Computed values

Pb₂SnSeTe₂ [Imm2, orthorhombic]
functional: PET-OMat-S (machine-learned potential)
energy of formation: -0.42 eV per atom

CaSnAs2O8 [C2/m]
functional: r2SCAN meta-GGA
remark: doubtful
hole mass (harmonic mean over directions): 2.123 m_e

Cr₂PdNi₃P₃ [Amm2, orthorhombic]
functional: r2SCAN meta-GGA
energy of formation: -0.56 eV per atom

Sc2GeSb [R-3m]
functional: r2SCAN meta-GGA
lowest optical phonon at the zone centre (negative if imaginary): 128.0 cm⁻¹

TaB2 [P63/mmc]
functional: PET-OMat-S (machine-learned potential)
energy of formation: -0.60 eV per atom
measured: TaB2 (P6/mmm): formation enthalpy = -194.7 kJ/mol (298 K, calorimetry)

ZnCuSi [F4̄3m, cubic]
functional: HISS+SOC
density of states within about 0.2 eV of the Fermi level: 0.247 states/eV per atom
mean Fermi velocity: 12.71 10⁵ m/s

ZrNiGe [P-62m]
functional: MACE-MPA-0 (machine-learned potential)
elastic constant C44: 120.8 GPa
Poisson's ratio (Hill average): 0.285
longitudinal speed of sound in a polycrystal: 5.746 km/s
transverse speed of sound in a polycrystal: 3.151 km/s
elastic Debye temperature: 416.2 K

PdCo₈ [I4/mmm, tetragonal], biaxially strained by +1% in the (001) plane
functional: SevenNet-0 (machine-learned potential)
energy relative to the unstrained cell: 1.177 meV/atom
mean in-plane stress, positive in tension: 1.613 GPa

Fe2Ni [Cmmm]
functional: DFT (PBEsol)
lowest optical phonon at the zone centre (negative if imaginary): 163.6 cm⁻¹

Pt₃Al [Pm3̄m, cubic], biaxially strained by -1.2% in the (001) plane
functional: MEAM (force field)
remark: without LO-TO splitting
top optical phonon: 370 cm⁻¹

ZrNbCO [P4/mmm, tetragonal], keeping the ZrNbCN lattice
functional: DFT (PBEsol)
resistivity at 300 K: 26.1 μΩ cm

HfSn₃O₈ [P4̄m2, tetragonal], -0.5% strain applied along the [001] axis
functional: DD-r2SCANH
calculated band gap: 5.27 eV